Crystal	Space group	System	Method	Remark	Result	experiment
tetragonal Pb$_{2}$Fe$_{2}$OS$_{2}$F$_{2}$	I4/mmm	-3% biaxial strain in the (001) plane, other dimensions held	r2SCAN+rVV10	-	maximum local spin moment 3.354 μB	-
orthorhombic intermetallic La$_{6}$Cu$_{3}$Ni	Amm2	-0.5% uniaxial strain along [010]	HSE	-	calculated bandgap 0.00 eV	-
trigonal strontium silver magnesium phosphide Sr$_{3}$Ag$_{2}$Mg$_{2}$P$_{4}$	P-3m1	-	PET-OMat-S (machine-learned potential)	-	lowest zone-centre optic mode frequency (negative when imaginary) 53.39 cm^-1	-
cubic Mg$_{4}$Te$_{3}$O	P-43m	-	MACE-MPA-0 (machine-learned potential)	without LO-TO splitting	highest optical phonon frequency at Γ 370 cm^-1	-
CaLaPdCu	Amm2	-	MACE-MPA-0 (machine-learned potential)	-	volume per atom 24.9 Å³ per atom	-
tetragonal iron aluminum germanide Fe$_{6}$AlGe	P4/mmm	-	r²SCAN	-	formation enthalpy -0.13 eV/atom	-
cubic intermetallic TiIrRhGa	F-43m	-	WC	-	volume per atom 14.2 Å³ per atom	-
monoclinic strontium aluminate (SrAl$_{2}$O$_{4}$)	C2	-	MS0	-	volume per atom 13.9 Å³ per atom	SrAl2O4 (P21): volume 13.71 Å³/atom (diffraction)
monoclinic Al$_{3}$GaTe$_{2}$SeS	Cm	-	HSE06+D3(BJ)	-	compression modulus 32 GPa	-
tetragonal beryllium cadmium mercury sulfide Be$_{2}$CdHgS$_{4}$	I-4	-	PET-OMat-S+D3(BJ) (machine-learned potential)	-	volume per atom 18.7 Å³ per atom	-
trigonal GeSi$_{2}$C$_{2}$Sn	P3m1	+5.4% shear strain between [1-100] and [11-20]	r²SCAN	-	mean nearest-neighbour (NN) spacing 2.038 Å; minimum distance from Sn to its nearest neighbors 2.149 Å; longest Sn bond length in the first coordination shell 2.217 Å	-
tetragonal intermetallic Ti$_{3}$RuAl$_{2}$	P4/mmm	-	MACE-MPA-0 (machine-learned potential)	-	Hill-averaged shear modulus G$_{H}$ 48.97 GPa; Young's modulus (Voigt–Reuss–Hill average) 129.0 GPa; elastic tensor component C$_{11}$ 212.0 GPa; elastic tensor component C$_{12}$ 63.92 GPa; elastic tensor component C$_{13}$ 102.7 GPa; elastic tensor component C$_{33}$ 120.4 GPa	-
Ni3Sn-type Ti$_{3}$In	-	-	r²SCAN	-	formation enthalpy -0.19 eV/atom	-
orthorhombic intermetallic Ag$_{2}$In	Immm	-	optPBE-vdW	-	formation enthalpy -0.01 eV/atom	-
orthorhombic sodium metaborate (NaBO$_{2}$)	Cmc2$_{1}$	+3% uniaxial strain along [010], other dimensions held	PET-OMat-S+D3(BJ) (machine-learned potential)	doubtful: it relaxed to a cell whose proportions differ from the given one's by over 8%	lowest zone-centre optic mode frequency (negative when imaginary) 52.92 cm^-1	-
rhombohedral potassium sodium lithium antimonide KNaLiSb	R3m	-	PET-OMat-S (machine-learned potential)	-	Hill-averaged shear modulus G$_{H}$ 9.19 GPa; Young's modulus (Voigt–Reuss–Hill average) 22.29 GPa; elastic tensor component C$_{11}$ 40.25 GPa; elastic tensor component C$_{12}$ 8.34 GPa; elastic tensor component C$_{13}$ 3.10 GPa; elastic tensor component C$_{33}$ 17.74 GPa	-
rhombohedral tantalum tungsten oxide Ta$_{3}$WO$_{6}$	R3	-	GGA-PBEsol	-	largest normal-mode wavenumber at the simulation cell's Brillouin-zone center 609.8 cm^-1	-
tetragonal Cs$_{2}$GeF$_{2}$Cl$_{4}$	I4/mmm	at 3 GPa	GGA-PBEsol	-	volume per atom 23.4 Å³ per atom	-
hexagonal Ca$_{2}$Zn$_{2}$Sb$_{2}$O	P6$_{3}$/mmc	-	AM05	-	volume per atom 22.1 Å³ per atom	-
monoclinic gadolinium tantalate (GdTaO$_{4}$)	P2/c	+4.5% shear strain between [010] and [100]	HSE	-	magnetic moment 1.17 μ_B/atom	unstrained GdTaO4 (C2/c): saturation moment per atom 1.147 μB (powder, saturating magnetisation at 2 K and 9 T)
shcherbinaite (vanadium pentoxide)	-	+1.5% shear strain between [010] and [100]	MACE-MPA-0 (machine-learned potential)	doubtful: it relaxed to a cell whose proportions differ from the given one's by over 8%	strain energy 0.388 meV/atom; shear stress σ$_{s}$ 0.577 GPa	-
tetragonal yttrium ruthenium gallium boride YRu$_{2}$Ga$_{2}$B	P4/mmm	-	WC	-	calculated bandgap 0.00 eV	-
rhombohedral Mg$_{5}$Se$_{4}$Te	R3m	-	GGA-PBEsol	-	lowest zone-centre optic mode frequency (negative when imaginary) 28.16 cm^-1	-
rhombohedral CdAl$_{4}$P$_{4}$S	R3m	-	r²SCAN	-	harmonic average of the effective mass of holes over crystal directions 0.443 m_0	-
orthorhombic gallium aluminum oxide GaAlO$_{3}$	Pmn2$_{1}$	-	GGA-PBEsol	-	formation enthalpy -2.36 eV/atom	-
cubic cobalt palladium arsenide CoPdAs	F-43m	-	PET-OMat-S (machine-learned potential)	without LO-TO splitting	highest optical phonon frequency at Γ 222 cm^-1	-
tetragonal intermetallic NiCu$_{3}$	I4/mmm	-	AM05	-	DOS near E$_{F}$ (about ±0.2 eV) 0.469 states/eV per atom; average Fermi velocity 5.355 10⁵ m/s	-
Rb2SeBr4I2	C2/m	-	BEEF-vdW	without LO-TO splitting	highest optical phonon frequency at Γ 192 cm^-1	-
monoclinic AlNO$_{4}$	P2$_{1}$	-	GGA-PBEsol	-	calculated minimum direct energy gap 5.685 eV	-
cubic vanadium platinum nitride V$_{3}$PtN	Pm-3m	-	HSE	-	formation enthalpy -0.86 eV/atom	-
TaCu5	P4/mmm	-	r²SCAN	-	lattice constant a 2.729 Å; lattice parameter c 10.15 Å; D$_{calc}$ 10.96 g/cm3; mean nearest-neighbour (NN) spacing 2.522 Å	-
trigonal Y$_{3}$As$_{2}$Bi	P-3m1	-0.8% biaxial strain in the (0001) plane	GGA-PBEsol	-	lowest zone-centre optic mode frequency (negative when imaginary) 83.61 cm^-1	-